Computed values

GeS2-II by PBE+D3(BJ) => calculated minimum direct band gap 2.487 eV
CdZn3Se4 (cadmium zinc selenide) [P3m1], on the lattice of CdZn3S4 by HSE06@PBE => calculated minimum direct band gap 2.140 eV; vs lab value: CdZn3Se4 (alloy, F-43m): band gap = 2.46 eV (film, 15 K, photoluminescence)
Cd2SeS [Pmn21], +1.5% biaxial strain in the (001) plane by DFT (PBEsol) => calculated minimum direct band gap 0.531 eV
HfZrO4 (hafnium zirconium oxide) [P-4m2] by revPBE => calculated minimum direct band gap 4.392 eV
Ba3In2O6 (barium indium oxide) [I4/mmm], +2.4% uniaxial strain along [001], other dimensions held by DFT (PBE) => calculated minimum direct band gap 1.271 eV
Sn2Pt2S7Se [P3m1] by HSE06@PBE (remark: doubtful: the step to a band edge, which was taken from another method's bands, may not hold here) => calculated minimum direct band gap 1.863 eV
Ge2As2Te5 [P-3m1], +0.8% biaxial strain in the (0001) plane by HSE06@PBE => calculated minimum direct band gap 0.572 eV
Mg5ZnO6 (magnesium zinc oxide) [Cmmm], at 5 GPa by HSE06@PBE => calculated minimum direct band gap 5.896 eV
Ge2ScGaS5 [P3m1] by PBE0 => calculated minimum direct band gap 1.929 eV
CdZnSSe [Pmc21] by PBE0@PBE => calculated minimum direct band gap 2.754 eV; vs lab value: Cd0.5Zn0.5S0.5Se0.5 (wurtzite, P63mc): band gap = 2.43 eV (film, 300 K, optical transmission)
Cs4WTeO6 [P3], +2.25% shear strain between [1-100] and [11-20] by DFT-LDA => calculated minimum direct band gap 2.155 eV
Cu2InGaO4 (copper indium gallium oxide) [P-6m2], +0.75% uniaxial strain along [0001] by PBE0 => calculated minimum direct band gap 3.375 eV
SnSi3O8 [C2/m], +2% uniaxial strain along [010] by HSE06@PBE => calculated minimum direct band gap 4.803 eV
SnSiO4 [P2], +2.4% biaxial strain in the (100) plane, other dimensions held by HSE06@PBE => calculated minimum direct band gap 3.937 eV
BaSrZrTiO6 [Pmm2], +4.5% biaxial strain in the (001) plane by HSEsol => calculated minimum direct band gap 3.975 eV
NaLaZr2O6 (sodium lanthanum zirconium oxide) [P4/mmm], at 16 GPa by HSE06+D3(BJ)-ATM => calculated minimum direct band gap 4.971 eV